Calculated properties

| Compound | Space group | System | Method | Remark | Result | experiment |
|---|---|---|---|---|---|---|
| Sr$_{16}$Bi$_{7}$PdSc$_{7}$HfO$_{48}$ | P$\bar{1}$ | (11$\bar{1}$)-oriented surface | r2SCAN | may be polar | specific surface energy 1.29 J/m² | - |
| Sr$_{4}$Bi$_{2}$O | I4/mmm | - | r²SCAN+rVV10 | - | density 5.96 g/cm^3; signed distance to the hull of all other phases (positive above) -72 meV atom⁻¹; cohesive energy 3.97 eV/atom | - |
| Cu$_{6}$Au$_{3}$BeZn$_{5}$ | Imm2 | - | r2SCAN | - | density 11.00 g/cm^3; signed distance to the hull of all other phases (positive above) 28 meV atom⁻¹; cohesive energy 3.09 eV/atom; D(E$_{F}$) 0.24 per eV per atom | - |
| Be$_{26}$PdS$_{27}$ | F$\bar{4}$3m | - | r2SCAN | the magnetic order is undecided | maximum local magnetic moment 0.76 μ_B; magnetisation μ$_{0M}$ 0.03 T | - |
| 3R-CuAlO$_{2}$ | - | - | r²SCAN+rVV10 | - | volume per atom 9.8 Å³ per atom | volume 10.04 Å³/atom (diffraction) |
| Ba$_{2}$NiNbO$_{6}$ | R$\bar{3}$m | neutral O vacancy (V$_{O}$), under oxygen-rich conditions | r²SCAN+U | - | ΔE$_{f}$ -0.13 eV | - |
| Ba3AuO4 | I4/mmm | (112) surface | r²SCAN+rVV10 | - | specific surface energy 0.82 J/m² | - |
| ordered GaAs$_{0.25}$P$_{0.75}$ | P$\bar{4}$3m | - | HSE06 | - | calculated band gap 1.94 eV | GaAs0.25P0.75 (alloy, F-43m): band gap 2.12 eV (300 K, indirect, single-crystal epitaxial film, optical measurement) |